Fe2P-type GePt<sub>2</sub> was studied in HSEsol, where its cell length a equals 6.643 angstrom and its unit cell dimension c equals 3.517 angstrom. Experiment gives it a = 6.683, c = 3.527 Å (Fe2P type).
Within revPBE, CsCl-type PtSc is found to have a cell length a of 3.323 angstrom. In the lab, PtSc (Pm-3m) shows a = 3.27 Å (CsCl type).
Within vdW-DF3-opt2, Cr2SiO4 (Fddd) is found to have a cell length a of 5.736 angstrom, a unit cell dimension b of 9.572 angstrom and a unit cell dimension c of 10.998 angstrom. In the lab, Cr2SiO4 (Fddd) shows a = 5.7, b = 9.585, c = 11.165 Å (diffraction, on the paper's own axes).
Within SCAN, L12 Rh<sub>3</sub>Zr (Pm-3m) is found to have a cell length a of 3.918 angstrom. When it is measured, a = 3.928 Å (Cu3Au-type, zirconium-rich limit of homogeneity range).
AlN (F-43m) was studied in r2SCAN+D4, where its cell length a equals 4.358 angstrom. Experiment gives it a = 4.38 Å (zincblende, 298 K).
LaNiC2 (Amm2) was studied in r2SCAN+D3, where its cell length a equals 3.987 angstrom, its unit cell dimension b equals 4.523 angstrom and its unit cell dimension c equals 6.093 angstrom. Experiment gives it a = 3.956, b = 4.563, c = 6.204 Å (on the paper's own axes).
KYbW2O8 (C2/c) was studied in LDA, where its cell length a equals 10.456 angstrom, its unit cell dimension b equals 10.179 angstrom, its unit cell dimension c equals 7.350 angstrom and its unit-cell angle β equals 130.68 °.
Within PBE, Si<sub>3</sub>U (Pm-3m) is found to have a cell length a of 4.025 angstrom. In the lab, Si3U (Pm-3m) shows a = 4.034 Å (L12 type).
Within revPBE, NiSi<sub>3</sub>Y (Cmmm) is found to have a cell length a of 3.958 angstrom, a unit cell dimension b of 21.137 angstrom and a unit cell dimension c of 3.984 angstrom. Measurements on it find a = 3.93, b = 21.021, c = 3.96 Å (single crystal, single-crystal X-ray diffraction, on the paper's own axes).
Within SCAN, Ga<sub>3</sub>Sc<sub>5</sub> (P6<sub>3</sub>/mcm) is found to have a cell length a of 8.054 angstrom and a unit cell dimension c of 5.916 angstrom. In the lab, it shows a = 8.067, c = 6.036 Å (Si3Mn5 type).
Within AM05, GdSi (Pnma) is found to have a cell length a of 7.913 angstrom, a unit cell dimension b of 3.825 angstrom and a unit cell dimension c of 5.698 angstrom. As measured, it has a = 7.973, b = 3.858, c = 5.753 Å (diffraction, on the paper's own axes).
Within rVV10, orthorhombic Bi<sub>2</sub>Nb<sub>2</sub>O<sub>9</sub>Sr is found to have a cell length a of 25.167 angstrom, a unit cell dimension b of 5.614 angstrom and a unit cell dimension c of 5.629 angstrom. In experiments on Bi2Nb2O9Sr (Cmc21), a = 25, b = 5.506, c = 5.506 Å (diffraction, on the paper's own axes).
Within revPBE+D3, defect chalcopyrite Ga<sub>2</sub>Se<sub>4</sub>Zn is found to have a cell length a of 5.480 angstrom and a unit cell dimension c of 10.839 angstrom. Experimentally, Ga2Se4Zn (I-4) has a = 5.496, c = 10.99 Å (thiogallate).
Within PBE+D3, CdCsSe<sub>3</sub>Tb (Cmcm) is found to have a cell length a of 4.242 angstrom, a unit cell dimension b of 15.871 angstrom and a unit cell dimension c of 11.052 angstrom. In the lab, CdCsSe3Tb (Cmcm) shows a = 4.261, b = 15.832, c = 11.11 Å (153 K, diffraction, on the paper's own axes).
stannite-type CdCu<sub>2</sub>Se<sub>4</sub>Sn was studied in optB88-vdW, where its cell length a equals 5.909 angstrom and its unit cell dimension c equals 11.592 angstrom. Experimentally, CdCu2Se4Sn (I-42m) has a = 5.832 Å (tetragonal).
Within RPBE, rhombohedral Sb is found to have a cell length a of 4.398 angstrom and a unit cell dimension c of 11.978 angstrom. When it is measured, a = 4.307, c = 11.273 Å (A7, 299 K).
C<sub>6</sub>CrO<sub>6</sub> (Pnma) was studied in r2SCAN+rVV10, where its cell length a equals 11.274 angstrom, its unit cell dimension b equals 10.760 angstrom and its unit cell dimension c equals 6.097 angstrom. Measurements on it find a = 11.474, b = 10.894, c = 6.189 Å (11 K, diffraction, on the paper's own axes).
scheelite-type O<sub>4</sub>PbW was studied in HSE06+D3 (remark: D3 may have made this false), where its cell length a equals 5.444 angstrom and its unit cell dimension c equals 11.921 angstrom. Experimentally, it has a = 5.465, c = 12.048 Å (290 K, diffraction).
pyrophanite (MnO<sub>3</sub>Ti) (R-3) was studied in r2SCAN+U, where its cell length a equals 5.143 angstrom and its unit cell dimension c equals 14.290 angstrom. In experiments on MnO3Ti (R-3), a = 5.14, c = 14.36 Å (E2_2 (ilmenite type)).
Within rVV10, CGeV<sub>2</sub> MAX phase is found to have a cell length a of 3.029 angstrom and a unit cell dimension c of 12.244 angstrom. Experimentally, it has a = 3, c = 12.25 Å (MAX phase).
triclinic CuWO4 (P-1) was studied in B3LYP, where its cell length a equals 4.891 angstrom, its unit cell dimension b equals 4.931 angstrom, its unit cell dimension c equals 6.092 angstrom, its α equals 86.72 °, its unit-cell angle β equals 78.59 ° and its interaxial angle gamma equals 85.21 °. In the lab, it shows a = 4.71, b = 5.845, c = 4.888 Å (on the paper's own axes).
cadmium thiogallate (CdGa<sub>2</sub>S<sub>4</sub>) was studied in OFR2, where its cell length a equals 5.540 angstrom and its unit cell dimension c equals 10.170 angstrom. Measurements on CdGa2S4 (I-4) find a = 5.577, c = 10.08 Å (thiogallate).
Li<sub>2</sub>Mo<sub>2</sub>O<sub>11</sub>Se<sub>2</sub> (Pmn2<sub>1</sub>) was studied in HSE06, where its cell length a equals 8.300 angstrom, its unit cell dimension b equals 16.789 angstrom and its unit cell dimension c equals 19.400 angstrom.
Within HSE06+D3, C15 Mo<sub>2</sub>Zr (Fd-3m) is found to have a cell length a of 7.459 angstrom. Measurements on it find a = 7.596 Å (C15).
CrCs<sub>2</sub>O<sub>4</sub> (Pnma) was studied in optB88-vdW, where its cell length a equals 8.405 angstrom, its unit cell dimension b equals 6.279 angstrom and its unit cell dimension c equals 11.155 angstrom. Experimentally, it has a = 8.363, b = 6.226, c = 11.135 Å (diffraction, on the paper's own axes).
MnO<sub>4</sub>V<sub>2</sub> (Fd-3m) was studied in PBE, where its cell length a equals 8.479 angstrom. In the lab, it shows a = 8.522 Å (cubic spinel, 298 K).
Within revPBE+D3, perovskite GdO<sub>3</sub>Sc is found to have a cell length a of 5.744 angstrom, a unit cell dimension b of 7.932 angstrom and a unit cell dimension c of 5.471 angstrom. As measured, it has a = 5.745, b = 7.931, c = 5.481 Å (orthorhombic perovskite, Pnma setting, powder X-ray diffraction, on the paper's own axes).
Within PBE, α-Al<sub>2</sub>O<sub>3</sub> (R-3c) is found to have a cell length a of 4.809 angstrom and a unit cell dimension c of 13.124 angstrom. When Al2O3 (R-3c) is measured, a = 4.759, c = 12.91 Å.
Within revTPSS, BiGeRbS<sub>4</sub> (P2<sub>1</sub>/c) is found to have a cell length a of 6.595 angstrom, a unit cell dimension b of 6.837 angstrom, a unit cell dimension c of 18.185 angstrom and a unit-cell angle β of 107.76 °.
Within r2SCAN+rVV10, B<sub>4</sub>Mn<sub>3</sub> (Immm) is found to have a cell length a of 2.939 angstrom, a unit cell dimension b of 2.995 angstrom and a unit cell dimension c of 12.857 angstrom. Experimentally, it has a = 2.96, b = 3.032, c = 12.86 Å (diffraction, on the paper's own axes).
Within r2SCAN0, Pd2ZrSn (Fm-3m) is found to have a cell length a of 6.559 angstrom. Measurements on it find a = 6.561 Å (cubic MnCu2Al-type full Heusler, 300 K, powder XRD).
Within rVV10, GaNb<sub>4</sub>S<sub>8</sub> (F-43m) is found to have a cell length a of 10.114 angstrom. As measured, GaNb4S8 (F-43m) has a = 9.985 Å (293 K, diffraction).